{"compound": "ClCsGeI₂", "space_group": "Pmmm", "system": "lattice fixed to that of CsSnClI₂", "method": "PBEsol0", "calculated minimum direct energy gap [eV]": 3.549}
{"compound": "Ga2AlAs3", "space_group": "Imm2", "system": "+4.5% biaxial strain in the (001) plane", "method": "AM05", "calculated minimum direct energy gap [eV]": 0.289}
{"compound": "InAlN2", "space_group": "Cm", "system": "+1.6% biaxial strain in the (001) plane", "experiment": "Al0.5In0.5N (alloy, wurtzite, P63mc): optical gap = 2.56 eV (film, sputtered on sapphire, degenerate n-type 10^20-10^21 cm-3, Burstein-Moss shifted)", "method": "HSE06@PBE", "calculated minimum direct energy gap [eV]": 2.187}
{"compound": "tetragonal O₃PbTi", "space_group": "P4mm", "system": "(001) biaxial strain, ε = -1.2%", "method": "HSE06", "calculated minimum direct energy gap [eV]": 3.945}
{"compound": "Al₃GaSb₄", "space_group": "P4̄3m", "method": "PBEsol0", "calculated minimum direct energy gap [eV]": 2.086}
{"compound": "In2Al3As5", "space_group": "R3m", "system": "+3% biaxial strain in the (0001) plane", "method": "PBE", "calculated minimum direct energy gap [eV]": 0.650}
{"compound": "GeO₆Si₂", "space_group": "C222", "method": "WC", "calculated minimum direct energy gap [eV]": 4.716}
{"compound": "Mg₂O₆SiSn", "space_group": "R3", "system": "(101̄0) biaxial strain, ε = +2.25%", "method": "PBE", "calculated minimum direct energy gap [eV]": 3.266}
{"compound": "AsGa₄P₂Sb", "space_group": "P4̄2m", "method": "PBE0", "calculated minimum direct energy gap [eV]": 1.572}
{"compound": "CdS₂Zn", "space_group": "P3m1", "method": "HSEsol", "calculated minimum direct energy gap [eV]": 2.204}
{"compound": "BaO₆SrZr₂", "space_group": "I4̄2m", "method": "HSE06@PBE", "calculated minimum direct energy gap [eV]": 5.458}
{"compound": "MoSeTe", "system": "isolated sheet", "method": "HSE06", "calculated minimum direct energy gap [eV]": 1.718}
{"compound": "rock salt SSr", "space_group": "Fm3̄m", "experiment": "smallest direct gap = 4.83 eV (NaCl type, single crystal, 2 K, direct gap at X point)", "method": "GW (G0W0 from LDA)", "calculated minimum direct energy gap [eV]": 4.683}
{"compound": "C₂SiSn", "space_group": "P4̄m2", "system": "(100) biaxial strain, ε = +1%", "method": "HSE06@PBE", "calculated minimum direct energy gap [eV]": 2.754}
{"compound": "HfO₆SnZn₂", "space_group": "P2₁/c", "method": "PBE", "calculated minimum direct energy gap [eV]": 2.472}
{"compound": "MgSe₂Zn", "space_group": "P3m1", "method": "PBE", "calculated minimum direct energy gap [eV]": 1.805}
{"compound": "Cd4Se3S", "space_group": "P-43m", "method": "HSE06", "calculated minimum direct energy gap [eV]": 1.700}
{"compound": "wurtzite CdSe", "space_group": "P6₃mc", "experiment": "band gap = 1.82 eV (8 K, wavelength-modulated reflectivity)", "method": "PBEsol", "calculated minimum direct energy gap [eV]": 0.542}
{"compound": "ScNbO4", "space_group": "P-4m2", "experiment": "ScNbO4 (monoclinic wolframite-type, P2/c): band gap = 4.8 eV (powder, UV-vis diffuse reflectance)", "method": "HSE03", "calculated minimum direct energy gap [eV]": 3.172}
{"compound": "rhombohedral In₂O₃", "experiment": "In2O3 (cubic, Ia-3): band gap = 2.8 eV", "method": "LDA", "calculated minimum direct energy gap [eV]": 1.173}
{"compound": "In3GaAl2N6", "space_group": "P3m1", "method": "PBE0@PBE", "calculated minimum direct energy gap [eV]": 2.046}
{"compound": "O₃Sb₂", "space_group": "Pccn", "experiment": "optical gap = 3.3 eV (orthorhombic)", "method": "PBE0", "calculated minimum direct energy gap [eV]": 3.672}
{"compound": "AlAs₆GaIn₄", "space_group": "Cm", "system": "2 GPa", "method": "LDA", "calculated minimum direct energy gap [eV]": 0.174}
{"compound": "zinc-blende ZnSe", "space_group": "F-43m", "experiment": "band gap = 2.7 eV (zincblende, 298 K)", "method": "HSE06@PBE", "calculated minimum direct energy gap [eV]": 2.339}